Computed values

compound  space group  case  method  remark  result  experiment
CuFeSe2  P-42m, tetragonal  -  GGA-PBE  -  average volume per atom 21.5 Å³ per atom  CuFeSe2 (P-42c): volume = 21.12 Å³/atom (diffraction)
BiCdO2Cl  P21/m, monoclinic  -  r²SCAN  -  average volume per atom 19.0 Å³ per atom  volume = 18.65 Å³/atom (293 K, diffraction)
β-K3AlF6  I4/m, tetragonal  -  HSE06+D3  -  computed Eg 9.03 eV  -
zircon-type GdVO4  -  -  vdW-DF2  -  shear modulus (isotropic average) 44.5 GPa; Young's modulus (isotropic average) 119 GPa; polycrystalline Poisson's ratio ν 0.331; c11 213 GPa; c12 39.3 GPa; c13 75.4 GPa  -
farringtonite Mg3(PO4)2  P21/c, monoclinic  -  rVV10  -  a-axis length 5.128 Å; unit cell dimension b 8.283 Å; length of lattice vector c 8.905 Å; beta 121.08 °  a = 5.07 Å (Weissenberg photographs, on the paper's own axes)
GdFe3(BO3)4  R32  -  vdW-DF-cx, Reuss's bound, as under hydrostatic pressure  -  compression modulus 159 GPa  -
Re2C  P63/mmc, hexagonal  -  RPBE  -  shear modulus (isotropic average) 259 GPa; Young's modulus (isotropic average) 636 GPa; polycrystalline Poisson's ratio ν 0.227; c11 705 GPa; c12 214 GPa; c13 193 GPa  -
Li2GeO3  Cmc21  on the r2SCAN structure  r2SCAN with independent particles and r2SCAN's gap, at long wavelengths  -  refr. index 1.73; birefringence 0.0309  refractive index = 1.7 (at 589 nm)
211 MAX phase Nb2AlC  -  -  r²SCAN  the same as without the splitting, since it is a metal in r²SCAN  highest Γ-point phonon frequency including LO-TO splitting 634 cm^-1  -
sursassite (Mn2Al3Si3O11(OH)3)  -  -  optB88-vdW  -  Mn spin moment 4.17 μ_B  -
Ti2Ag  I4/mmm, tetragonal  -  r2SCAN+rVV10  -  heat of formation -0.04 eV per atom  formation enthalpy = -6.901 kJ/mol, or -0.02384 eV/atom (powder, direct synthesis calorimetry)
CeMoO4Cl  Pc, monoclinic  -  GGA-PBEsol  -  Ce spin moment 0.54 μ_B; Mo spin moment 0.05 μ_B  -
monoclinic KLuW2O8  -  -  r2SCAN+rVV10  -  longitudinal wave velocity vl 4.77 km/s; transverse speed of sound 2.47 km/s; Debye temperature (ΘD) 347 K  Debye temperature = 303 K (calorimetric, T^3 term of the low-temperature heat capacity)
Co3Al2Si3O12 garnet  -  -  BLYP  -  heat of formation -2.25 eV per atom  -
m-HfO2  -  -  B3LYP  -  computed minimum vertical gap between the valence and conduction bands 6.09 eV  smallest direct gap = 5.61 eV (monoclinic, powder, 300 K, diffuse reflectance)
B3 AlSb  -  -  BLYP  -  compression modulus 42 GPa  bulk modulus = 58 GPa (zincblende)